Crystal  Symmetry  System  Functional  Remark  Result  experimental value
YAgZrS$_4$  Imma  Cl$_\text{S}$ (next to 1 Ag, 2 Y and 1 Zr), substituted fraction x = 1/16  HSE  doubtful: the k-mesh, or the interpolation on it, may be too coarse  calculated max. energy gap near E$_F$ 1.464 eV  -
ordered In$_{0.6}$Al$_{0.4}$Sb  Cm  Al$_\text{In}^{0}$ (site 1 of 2), simulation box of 30 atoms  HSE  -  calculated max. energy gap near E$_F$ 1.043 eV; calculated electronic gap between occupied and empty levels 1.043 eV  -
δ′-strontium metasilicate  P2$_1$/c  -  RS-DDH  -  calculated max. energy gap near E$_F$ 8.154 eV; calculated electronic gap between occupied and empty levels 8.154 eV  -
In$_2$Ga$_3$Al$_2$N$_7$  Cm  Si$_\text{Ga}$ (site 3 of 3), 16.7% Si substitution  TASK  -  calculated max. energy gap near E$_F$ 1.970 eV; calculated electronic gap between occupied and empty levels 0.000 eV  -
Ca$_2$MnSbO$_6$  C2/m  Ca$_\text{Sb}^{0}$, simulation box of 40 atoms  r²SCAN  not the ground state  calculated max. energy gap near E$_F$ 0.427 eV; calculated electronic gap between occupied and empty levels 0.000 eV  -
molybdenum oxytrichloride  P2$_1$/c  Nb$_\text{Mo}$, substituted fraction x = 1/8  rVV10  doubtful  calculated max. energy gap near E$_F$ 1.167 eV  -
In2Al3PSb4  Imm2  Sn substituting for Sb (site 2 of 4), 1 in 20  DD-RSH-CAM  -  calculated max. energy gap near E$_F$ 0.353 eV; largest atomic spin magnetic moment 0.089 μB  -
BeCd$_2$Zn$_5$Te$_8$  R3m  -  M11  -  calculated max. energy gap near E$_F$ 6.526 eV; calculated electronic gap between occupied and empty levels 6.526 eV  -
ordered GeS$_{0.25}$Se$_{0.25}$Te$_{0.5}$  R3m  Ge$_\text{Se}^{0}$, simulation box of 32 atoms  r²SCAN  -  calculated max. energy gap near E$_F$ 0.415 eV; calculated electronic gap between occupied and empty levels 0.000 eV  -
RbAlPH  P63mc  -  r2SCAN+rVV10  -  calculated max. energy gap near E$_F$ 2.465 eV; calculated electronic gap between occupied and empty levels 2.465 eV  -
stannite Cu2ZnGeS4  I-42m  Cr substituting for Ge, 1 in 5  HSE  -  calculated max. energy gap near E$_F$ 1.199 eV; calculated electronic gap between occupied and empty levels 1.199 eV; net spin magnetization integrated over the cell 2 μB; largest atomic spin magnetic moment 2.412 μB  undoped Cu2ZnGeS4 (stannite, I-42m): band gap 2.25 eV (300 K, direct)
Hf5S6Se4  C2/m  I substituting for Se (site 1 of 2), 1 in 12  r2SCAN+D3(BJ)  -  calculated max. energy gap near E$_F$ 1.166 eV; calculated electronic gap between occupied and empty levels 0.000 eV  undoped HfS1.2Se0.8 (alloy, CdI2-type layered hexagonal, P-3m1): band gap 1.66 eV (300 K, optical absorption)
ordered YIn$_{0.5}$Al$_{0.5}$N$_2$  Pm  -  r²SCAN  -  calculated max. energy gap near E$_F$ 1.329 eV; calculated electronic gap between occupied and empty levels 1.329 eV  -
ordered Sc$_{0.625}$In$_{0.375}$N  Pmmm  V$_\text{In}^{0}$ (site 3 of 3), simulation box of 32 atoms  DD-r2SCANH  -  calculated max. energy gap near E$_F$ 0.697 eV; calculated electronic gap between occupied and empty levels 0.000 eV; net spin magnetization integrated over the cell 3 μB; largest atomic spin magnetic moment 0.390 μB  -
cubic H6 Ir1 K2 Rb1  #225  Cs on the Rb site, on 1 of 4 sublattice sites  TM  -  calculated max. energy gap near E$_F$ 3.352 eV; calculated electronic gap between occupied and empty levels 3.352 eV  -
CrVO4-type indium phosphate  Cmcm  Pb$_\text{In}$, substituted fraction x = 1/8  r2SCAN+rVV10  -  calculated max. energy gap near E$_F$ 2.105 eV; calculated electronic gap between occupied and empty levels 0.232 eV  undoped InPO4 (orthorhombic, Cmcm): band gap 4.5 eV